We ran GGA-PBEsol on Ca4NPTe (space group Cmcm) and found that its polycrystalline transverse sound velocity is 3.277 km/s and its Debye temperature ΘD from the average sound velocity is 377.7 K.
We ran SG4 on CsScO2 (space group R-3m) and found that its lowest zone-center optical phonon frequency (negative if imaginary) is 68.32 cm⁻¹.
We ran HSE06 hybrid DFT on CaSe2 (space group Cmcm) and found that its mean atomic volume is 27.1 A^3/atom.
When Mg4Zn3O7 (space group I4/mmm) is calculated with HSE06 hybrid DFT, the calculated band gap is 3.67 eV.
When Sc3Sb2 (space group R-3m) (on the lattice of Sc3Bi2) is calculated with r2SCAN meta-GGA, the near-Fermi-level density of states (DOS, window half-width ≈ 0.2 eV) is 0.978 states/eV per atom.
We ran HSE06 hybrid DFT on Zn4SeTe3 (space group P3m1) and found that its compression modulus is 50 GPa.
When Ruddlesden-Popper Ba2SnO4 (space group I4/mmm) is calculated with HSE06 hybrid DFT, the calculated Eg (direct) is 4.808 eV.
We ran PET-MAD-S 1.6 (machine-learned potential) on CuPdAs (space group P4/nmm) and found that its mean atomic volume is 14.9 A^3/atom.
We ran HSE06 hybrid DFT on VMnGa (space group I4mm) (+1.5% [001] uniaxial strain) and found that its mean atomic volume is 12.5 A^3/atom.
We ran GGA-PBEsol on Sr2ScTaO6 (space group P4/mmm) and found that its electron effective mass is 0.57 m₀.
When Zr2VAl3 (space group R-3m) (+1.2% [0001] uniaxial strain) is calculated with PET-OMat-S (machine-learned potential), the E(ε) − E(0) is 1.096 meV atom⁻¹ and the uniaxial tensile stress (negative in compression) is 1.721 GPa.
We ran GGA-PBEsol on MgCd2S3 (space group P3m1) (under biaxial strain of +1.2% in the (0001) plane) and found that its harmonic mean of the directional hole effective masses is 0.400 m₀, its E(ε) − E(0) is 1.940 meV atom⁻¹ and its mean biaxial stress (tension positive) is 1.202 GPa.
When CoAuP (space group P4/nmm) is calculated with SevenNet-0 (machine-learned potential) (remark: without LO-TO splitting), the highest phonon wavenumber at q = 0 (without LO–TO splitting) is 383 cm⁻¹.
In the lab, unstrained V2O5 (P21/m) shows a highest zone-centre phonon of 1017 cm⁻¹ (powder, Raman spectroscopy). We ran HSE06+D3(BJ) on beta-V2O5 (under biaxial strain of +2.4% in the (001) plane) (remark: without LO-TO splitting) and found that its highest phonon wavenumber at q = 0 (without LO–TO splitting) is 1152 cm⁻¹.
We ran DFT-LDA on Mg2Hg2ZnS5 (space group R3m) and found that its harmonic mean of the directional hole effective masses is 0.238 m₀.
We ran r2SCAN meta-GGA on ZnIn3PTeSe3 (space group P1) and found that its E_f is -0.62 eV per atom.
Measurements on unstrained AlP (F-43m) find an electronic permittivity of 7.54. Measurements on unstrained AlP (zincblende, F-43m) find a refractive index of 3 (at 500 nm). We ran r2SCAN meta-GGA on AlP (space group P4_2/mnm) (under biaxial strain of +1.5% in the (100) plane) and found that its lowest zone-center optical phonon frequency (negative if imaginary) is 56.38 cm⁻¹, its ⟨ε∞⟩ is 7.153 and its directionally averaged long-wavelength refractive index is 2.674.
When InNbO4 (space group P2/c) (+1.5% shear strain between [100] and [010]) is calculated with PET-MAD-S 1.6 (machine-learned potential), the lowest zone-center optical phonon frequency (negative if imaginary) is 115.3 cm⁻¹.
We ran MACE-MPA-0 (machine-learned potential) on K6Hg3O (space group C2/m) and found that its E_f is -0.47 eV per atom.
We ran HSE06 hybrid DFT on Ag2MnSiS3Se (space group Cm) and found that its mean atomic volume is 22.6 A^3/atom.
When SrZrPd2 (space group P4/mmm) is calculated with GGA-PBEsol, the mean atomic volume is 21.4 A^3/atom.
We ran DFT-LDA on HfZr2TiO8 (space group Imm2) (remark: doubtful: it includes the strain energy of another functional's geometry) and found that its E_f is -3.72 eV per atom.
When RbNaLiP (space group R3m) is calculated with WC (remark: doubtful: it includes the strain energy of another functional's geometry), the E_f is -0.42 eV per atom.
When SnSi3Ge3C (space group Cm) is calculated with HSE06 hybrid DFT, the calculated band gap is 0.00 eV.